First-principles data

When CoInO3 [Pnma] is calculated with r2SCAN+U shifted to the HSE06 gap, the E_onset (direct absorption, α = 1/μm) is 3.46 eV, the calculated absorption edge offset above Eg is 0.42 eV, the E_onset (direct absorption, α = 10/μm) is 3.70 eV, the direct optical absorption coefficient α at λ = 589 nm is 0.00 per μm and the η_max of an ideal 0.5 μm thick solar cell (direct transitions only) is 1.7 %.
We ran r2SCAN+U+rVV10 on monoclinic O₂Mn₂F₉ [C2/c, #15] and found that its volume is 12 A^3/atom. As measured, it has a volume of 12.57 Å³/atom (diffraction).
We ran r²SCAN on cubic Zn₃CaRb₄F₁₂ [Im3̄m, #229] and found that its E(VB) − E(VB−1) is 0.33 eV.
We ran r²SCAN on tetragonal GaZn₂BaSi [I4mm, #107] and found that its interband part of Im ε(ω) at a photon energy of 0.5 eV is 43, its interband part of Im ε(ω) at a photon energy of 0.75 eV is 23, its interband part of Im ε(ω) at a photon energy of 1 eV is 14, its interband part of Im ε(ω) at a photon energy of 1.25 eV is 14, its interband part of Im ε(ω) at a photon energy of 1.5 eV is 16 and its interband part of Im ε(ω) at a photon energy of 2 eV is 17.